Computed values

With r2SCAN meta-GGA, we obtain for SnGe₃ in R3m (uniaxial [11-20] strain of -1%) a lattice parameter along the a axis of 4.178 Å, a c-axis length of 20.53 Å, a mass density of 5.439 g/cm3, a mean NN distance of 2.505 Å, a smallest first-neighbour distance of germanium of 2.455 Å and a maximum distance from Ge to its first-shell neighbors of 2.652 Å. Calculations on an atomically thin sheet of In₂TeSe with DFT-LDA yield a calculated lowest direct bandgap of 1.112 eV. Calculations on SnGe in Fmmm (+0.75% shear deformation between [010] and [100]) with DFT (PBE) yield a mean NN distance of 2.729 Å, a smallest first-neighbour distance of germanium of 2.598 Å and a maximum distance from Ge to its first-shell neighbors of 2.860 Å. In the lab, LaMn2Si2 (I4/mmm) shows an ordered moment of 2.4 μB (for Mn, roughly, the total moment in a canted structure, at 2 K, by neutron diffraction). Calculations on LaMn₂Si₂ in I4/mmm with MS2 yield a density of electronic states g(E) within roughly 0.2 eV on either side of the Fermi level of 0.558 states/eV per atom, a degree of spin polarisation around EF of -34.51 % and a highest spin moment of any atom of 2.118 μB. Calculations on TaNb₂N₃ in Cm (uniaxial [010] strain of +1.5%) with DFT (PBEsol) yield a density of electronic states g(E) within roughly 0.2 eV on either side of the Fermi level of 0.087 states/eV per atom, an E_strain of 3.448 meV atom⁻¹ and a uniaxial stress (tension positive) of 7.356 GPa. With MACE-MPA-0 (machine-learned potential), we obtain for CrMoN2 in P-3m1 (-1% biaxial strain in the (0001) plane) an E_strain of 4.109 meV atom⁻¹ and a direction-averaged in-plane stress σip (positive for tension) of -7.245 GPa. Calculations on InAlSb2 in R3m (+1.5% biaxial strain in the (0001) plane, other dimensions held) with DFT (PBEsol) (remark: doubtful: the gap is so narrow that the bands may be inverted) yield a directionally averaged hole effective mass (harmonic mean) of 0.049 m₀. Experimentally, MnTe (NiAs type, P63/mmc) has a band gap of 1.3 eV. With PBE0, we obtain for MnTe in R-3m (remark: doubtful: the step to a band edge, which was taken from another method's bands, may not hold here) a calculated energy band gap of 1.84 eV.